DFT results

Rb2Au7As4 (space group #5); GGA-PBE; formation energy per atom -0.22 eV per atom
LiCoAs (space group #129); r²SCAN; G 42.7 GPa; modulus of elasticity 107 GPa
C15 HfCo2 (space group #227); r²SCAN; formation energy per atom -0.28 eV per atom [experiment: formation enthalpy = -118.2 kJ/mol (298 K, direct synthesis calorimetry)]
Cu2MnTe2 (space group #216); r2SCAN+rVV10; crystallographic density D_x 6.79 g/cm³; energy relative to competing phases 30 meV atom⁻¹; E_coh per atom 3.58 eV per atom; density of states at the Fermi level 0.00 per eV per atom
K2AuBr4 (space group #123); r²SCAN; crystallographic density D_x 4.08 g/cm³; energy relative to competing phases 30 meV atom⁻¹; E_coh per atom 2.72 eV per atom
ScCu4Be (space group #160); r²SCAN; formation energy per atom -0.21 eV per atom
CsCuZrSe3 (space group #63); r²SCAN; formation energy per atom -1.34 eV per atom
NaMgFeF6 (space group #51); r2SCAN+U; formation energy per atom -3.12 eV per atom
Eu2In (space group Pnma); GGA-PBE; crystallographic density D_x 6.88 g/cm³; energy relative to competing phases -14 meV atom⁻¹; E_coh per atom 2.44 eV per atom; density of states at the Fermi level 1.67 per eV per atom
AlVO3 (space group #161); r2SCAN+rVV10; crystallographic density D_x 4.53 g/cm³; energy relative to competing phases 58 meV atom⁻¹; E_coh per atom 6.42 eV per atom
ScWO4 (space group #14); r2SCAN+U; formation energy per atom -2.89 eV per atom
Zr4MoBeSi2 (space group I4/mcm); r²SCAN; highest magnetic moment on any atom 0.13 μB; saturation magnetization 0.07 T; modulus of the electron spin polarization P(E_F) 1 %; ferromagnetic stabilization energy relative to the lowest competing magnetic order 4 meV per magnetic atom
FeAsO4 (space group #63), element: Li; the filling of voids (r2SCAN+U), in part estimated by learned potentials; energy above competing phases after full Li insertion 32 meV atom⁻¹
Li7Si2O6(AsO4) (space group #8); r²SCAN; ε_∞ (r2SCAN) 2.62
YCoTe (space group #216); r2SCAN+rVV10; net magnetization 0.00 μ_B/atom
MnPtO3 (space group #62); r2SCAN+rVV10; calculated bandgap 0.40 eV
KNi2AlO6 (space group P-31m); r2SCAN+rVV10; formation energy per atom -1.77 eV per atom
LaCuO2 (space group #129); HSE; calculated bandgap 2.04 eV
FeMoCl6 (space group #146); r2SCAN+U+rVV10; crystallographic density D_x 3.41 g/cm³; energy relative to competing phases 53 meV atom⁻¹
LiPaO3 (space group Pmmn); r²SCAN; bulk modulus B_0 180 GPa
Lu3BiO4Cl4 (space group P4mm); r2SCAN+rVV10; net magnetization 0.00 μ_B/atom
Ra2LaTaO6 (space group #12); r2SCAN, harmonic; frequency of the lowest-lying optic mode at the Brillouin-zone centre (r²SCAN, imaginary taken as negative) 33 1/cm; highest q = 0 phonon frequency from the analytic part of the r2SCAN dynamical matrix 787 1/cm; lowest phonon frequency at cell-doubling wave vectors from r2SCAN (negative values denote imaginary modes) 43 1/cm; largest imaginary phonon frequency (r2SCAN, given as negative, 0 if none) 0 1/cm; maximum phonon frequency (r2SCAN) 787 1/cm; mean phonon wavenumber at the r²SCAN level 250 1/cm
PdF4 (space group R-3); r²SCAN; bulk modulus B_0 44 GPa
Mn2MoO5 (space group #141); r²SCAN; highest magnetic moment on any atom 4.08 μB; saturation magnetization 0.00 T; ferromagnetic stabilization energy relative to the lowest competing magnetic order -80 meV per magnetic atom
KCuS (space group #62); HSE; calculated bandgap 2.60 eV
BiRhTe (space group #31); r²SCAN; crystallographic density D_x 9.93 g/cm³; energy relative to competing phases -73 meV atom⁻¹; E_coh per atom 3.75 eV per atom; density of states at the Fermi level 0.222 per eV per atom [experiment: BiRhTe (pyrite type): density = 10.61 g/cm³ (298 K, X-ray density)]
K4Pb3Bi3Se10 (space group C2/m); r2SCAN+rVV10; calculated bandgap 0.00 eV
HfAuIn (space group #216); GGA-PBE; average volume per atom 22.7 Å³/atom
MgRh6As4 (space group P-6m2); r²SCAN; G 56 GPa; modulus of elasticity 154 GPa
TlCoF3 (space group #123); r2SCAN+rVV10; highest magnetic moment on any atom 2.57 μB; saturation magnetization 0.00 T; ferromagnetic stabilization energy relative to the lowest competing magnetic order -86 meV per magnetic atom
Mn5Au3Ga (space group #38); r²SCAN; energy of the lowest non-altermagnetic order relative to the lowest altermagnetic order 10.7 meV per magnetic atom; avg. altermagnetic splitting ΔE_avg 0.027 eV; maximal altermagnetic spin-splitting energy 0.20 eV; degree of spin polarisation of a current flowing in the best direction 2 %
KGaS2 (space group #122); GGA-PBE; crystallographic density D_x 2.73 g/cm³; energy relative to competing phases 45 meV atom⁻¹; E_coh per atom 3.42 eV per atom